CuCN (R3m): calculated and measured properties

Lattice constant c
- calculated, r2SCAN+D3(BJ): 4.799 Å
- calculated, HSE06+D3: 4.823 Å
- expt.: 4.849 Å (powder, 10 K, neutron diffraction)

Lattice constant a
- calculated, HSE06+D3: 6.304 Å
- calculated, r2SCAN+D3(BJ): 5.668 Å
- expt.: 5.912 Å (powder, 10 K, neutron diffraction)